First-principles data

Cs2YbBrCl3 [C2/m]; DFT-PBEsol; V/N 36 A^3/atom
Ru6Al4SiGe [C2/m]; TPSS; V/N 13 A^3/atom
Fe3PtPdNi7 [Fmmm], Fmmm order with 80% unlike pairs; PET-OMat-S (machine-learned potential); V/N 12 A^3/atom
ZrFeCo4 [F-43m], -2.4% biaxial strain in the (001) plane; DFT-r2SCAN; V/N 13 A^3/atom
intermetallic Zr8Ir5RhNi2 [Cm]; DFT-PBEsol; V/N 18 A^3/atom
ordered Na0.8Li0.2I [R-3m], +2% biaxial strain in the (11-20) plane; DFT-PBEsol; V/N 32 A^3/atom
intermetallic Mn5Ni [Pmmm]; SevenNet-l3i5 (machine-learned potential); V/N 11 A^3/atom
tin selenide SnSe2 [Pbcn]; DFT-r2SCAN; V/N 30 A^3/atom; vs lab value: SnSe2 (P-3m1): volume = 25.74 Å³/atom (diffraction)
CrBiS2 [C2/m]; SevenNet-l3i5 (machine-learned potential); V/N 22 A^3/atom
intermetallic Ag3AuIn5Sn3 [Cm]; DFT-PBEsol; V/N 24 A^3/atom
YRu2Cu3 [P6/mmm]; DFT-HSE06; V/N 15 A^3/atom
intermetallic BaMgAgGa2 [F222]; DFT-r2SCAN; V/N 24 A^3/atom
TiNi5Cu2 [I4/mmm], -0.8% biaxial strain in the (001) plane; MACE-MPA-0 (machine-learned potential); V/N 12 A^3/atom
SbF3 [Fm-3m]; PET-OMAD-S (machine-learned potential); V/N 11 A^3/atom; vs lab value: SbF3 (Ama2): volume = 16.76 Å³/atom (diffraction)
ordered Hf1.5Zr2.5Zn [Amm2]; PET-OMat-S (machine-learned potential); V/N 21 A^3/atom
Ge6Pb2O [P-3m1]; DFT-PBEsol; V/N 21 A^3/atom
Hg2Cd3Se4Te [Imm2], +2% biaxial strain in the (100) plane; Stillinger-Weber (force field); V/N 30 A^3/atom
p-chloranil (C6Cl4O2), +1.5% biaxial strain in the (001) plane; r²SCAN+D3(BJ); V/N 17 A^3/atom; vs lab value: unstrained C6Cl4O2 (P21/c): volume = 17.01 Å³/atom (100 K, diffraction)
tin lead selenide Sn4PbSe5 [I4/m], +2.4% uniaxial strain along [100]; DFT-r2SCAN; V/N 28 A^3/atom
WMo3S2Se6 [P3m1]; GFN1-xTB (tight binding) (remark: doubtful: it relaxed to a cell whose proportions differ from the given one's by over 8%); V/N 19 A^3/atom
β-Mn2V2O7 [C2/m], -0.8% biaxial strain in the (001) plane; DFT-r2SCAN; V/N 12 A^3/atom; vs lab value: unstrained Mn2V2O7 (C2/m): volume = 12.85 Å³/atom (diffraction)
NbSI2 [C2]; rev-vdW-DF2; V/N 31 A^3/atom
beta-Ta2N, +1.5% biaxial strain in the (0001) plane; DFT (LDA); V/N 13 A^3/atom
intermetallic MgSc2Ru [P4/mmm]; SCAN; V/N 20 A^3/atom